* orthorhombic Re$_{2}$O$_{7}$ in No. 19: B3LYP (remark: it relaxed far from the starting structure) a-axis lattice constant 5.615 Å, b lattice parameter 13.121 Å, c 16.867 Å; vs experiment: a = 5.448, b = 12.508, c = 15.196 Å (diffraction, on the paper's own axes)
* wurtzite BeO in No. 186: PBEsol heat of formation -2.81 eV per atom; vs experiment: formation enthalpy -145.7 kcal/mol (bromellite)
* Cs$_{2}$AgSbCl$_{6}$ double perovskite in No. 225: r²SCAN heat of formation -1.52 eV per atom
* huntite-type YAl$_{3}$(BO$_{3}$)$_{4}$: vdW-DF2, Reuss's bound, as under hydrostatic pressure B$_{0}$ 172 GPa
* A15 V$_{3}$Si: rVV10 volume per atom 13.1 A^3/atom; vs experiment: volume 13.15 Å³/atom (diffraction)
* Sr3Cu2Sc2O5S2 in I4/mmm: B3LYP theoretical band gap 3.21 eV; vs experiment: optical gap 3.1 eV (at an unstated temperature)
* cubic Gd$_{3}$Ga$_{5}$O$_{12}$ in No. 230, structure relaxed at the r²SCAN level: PBE0 theoretical band gap 5.89 eV; vs experiment: band gap 5.7 eV (garnet, 298 K)
* cubic SrF2 in Fm-3m: PBE+D3 long-wavelength transverse optical (TO) phonon frequency 206 cm-1; vs experiment: zone-centre TO phonon 219 cm⁻¹ (infrared absorption maximum)
* NaNO2 in Imm2: optB86b-vdW B$_{0}$ 29 GPa; vs experiment: bulk modulus 21.9 GPa (single crystal, diamond-anvil single-crystal XRD)
* tetragonal KHF$_{2}$: HSE06 volume per atom 13.9 A^3/atom; vs experiment: volume 13.68 Å³/atom (diffraction)
* LiF: vdW-DF2 v$_{L}$ 7.20 km s⁻¹, transverse sound velocity 4.32 km s⁻¹, Debye temperature (Θ$_{D}$) 691 K; vs experiment: longitudinal speed of sound 7.2 km/s (298 K), transverse speed of sound 4.305 km/s (NaCl structure, polycrystal, derived from elastic constants and density, VRH average), Debye temperature 734 K (0 K)
* half-Heusler LuPtBi in No. 216: PBE0 a-axis lattice constant 6.619 Å; vs experiment: a = 6.586 Å (295 K, powder X-ray diffraction refinement)